Simulation summary

AgAlO2 [Pna21], Ga substituting for Ag, 25% Ga
functional: HISS
computed maximum gap around the Fermi energy: 2.363 eV
computed E_LUMO − E_HOMO: 2.363 eV
experimental value: undoped AgAlO2 (Pna21): band gap = 2.95 eV (powder)

orthorhombic yttrium orthovanadate [#63], Y-site Ca, doped with 25% calcium
functional: rMGGAC
computed maximum gap around the Fermi energy: 4.113 eV
computed E_LUMO − E_HOMO: 0.000 eV
experimental value: undoped YVO4 (I41/amd): band gap = 3.8 eV